compound, symmetry, case, theory, remark, result, measured
Mg3La4, P2/m, "neutral La vacancy (14-fold site), 28-atom cell", DFT-HSE06, -, D(E) averaged from about 0.4 eV below to about 0.4 eV above EF 1.007 states/eV per atom, -
Pb5SnTe6, #10, "neutral antisite Te on the Pb sublattice (Te_Pb) (site 2 of 3), 24-atom cell, from the pure elements", DFT-r2SCAN, -, formation enthalpy 2.18 eV, -
La6Co2N(110) slab, #12, 11.2 Å film, r2SCAN+rVV10+SOC, doubtful: it includes the strain energy of another functional's geometry, surface formation energy 0.78 J/m2, -
SrAuAg, P-6m2, "(11-20) surface, 11.8 Å film", DFT (LDA), -, surface formation energy 1.14 J/m2, -
Cd3ZnS4(11-20) slab, #160, 10.1 Å film, DFT-HSE06, -, theoretical minimum direct energy gap 2.698 eV, -
Cd4Zn2Se3STe2, Cm, -, MACE-MPA-0 (machine-learned potential), -, polycrystalline transverse sound velocity 1.648 km/s; ΘD (elastic) 178.2 K, -
Ni6Zn2Ge, -, "(10-10) slab, about 12 Å thick (on the ordered crystal's own axes), with Au for the outermost Ni", DFT-HSE06, -, D(E) averaged from about 0.2 eV below to about 0.2 eV above EF 0.427 states/eV per atom, -
Sn2WMo2S10, #8, "two-dimensional crystal, 2 layers", HSE06+D3, -, mean nearest-neighbor separation 2.420 Å; out-of-plane distance between the outermost atoms 9.361 Å; average layer-to-layer distance 6.232 Å, -
FeB-type ZrGe(001) slab, -, 13.4 Å film, DFT-HSE06, -, vacuum work function 3.69 eV, -
Pb3SSeTe, #12, -, r2SCAN+rVV10, doubtful, effective mass of electrons 0.16 m_e, -
BaO6Br2, C2/c, -, optPBE-vdW, doubtful: it includes the strain energy of another functional's geometry, formation enthalpy -0.89 eV per atom, formation enthalpy = -752.7 kJ/mol (compiled standard thermochemical table)
cubic Laves phase TiCr2, -, "Lu-for-Ti substitution (Lu_Ti), 1 in 8", MS1, -, substitutional energy 1.73 eV, -
SrLaIr, #156, "neutral La self-interstitial (La_i), 27-atom cell", DFT-r2SCAN, -, D(E) averaged from about 0.4 eV below to about 0.4 eV above EF 0.635 states/eV per atom, -
CaB2O4, #1, "neutral O vacancy defect (v_O) (site 4 of 4), 28-atom cell", DFT-PBEsol, -, theoretical largest gap near EF 3.568 eV; theoretical electronic gap between occupied and empty levels 3.568 eV, -
CoNi3Cu3(11-20) slab, #160, 6.2 Å film, GAM, -, theoretical band gap 0.00 eV, -
Ba3Sr3Mg2(100) slab, #71, 8.9 Å film, DFT-r2SCAN, -, D(E) averaged from about 0.2 eV below to about 0.2 eV above EF 1.229 states/eV per atom, -
Zr3NbC2N2, #166, -, r2SCAN+SOC, -, D(E) averaged from about 0.2 eV below to about 0.2 eV above EF 0.307 states/eV per atom, -
fluorite NpO2(311) slab, -, 8.0 Å film, DFT-PBEsol, -, largest local magnetic moment (spin contribution) 2.732 Bohr magnetons, -
URhAl, #189, "Ru-for-Rh substitution (Ru_Rh) (next to 6 Al and 3 U), 11.1% Ru", mBEEF, -, D(E) averaged from about 0.4 eV below to about 0.4 eV above EF 1.507 states/eV per atom; spin polarization near the Fermi level 54.54 %; total spin moment per cell 19.4 Bohr magnetons; largest local magnetic moment (spin contribution) 2.107 Bohr magnetons, -
AuGaGeSe4, #5, -, DFT-PBEsol, -, directional harmonic mean hole mass ⟨1/mh*⟩⁻¹ 0.161 m_e, -
Ti2WAl, P4/mmm, "neutral W-on-Ti antisite, 32-atom cell", DFT-r2SCAN, -, D(E) averaged from about 0.4 eV below to about 0.4 eV above EF 0.589 states/eV per atom, -
EuCrO3, -, "(001) slab, about 8 Å thick, with S for the outermost O", DFT-r2SCAN, -, magnetic moment per atom 1.80 μB/atom, -
Hf2Zr3Ti5Zn10, #107, -, PET-OMat-S (machine-learned potential), -, mean atomic volume 17.0 Å³ per atom, -
YScPt4Al2, #187, "Sn-for-Al substitution (Sn_Al), 1 in 8", DFT-HSE06, -, D(E) averaged from about 0.4 eV below to about 0.4 eV above EF 0.423 states/eV per atom, -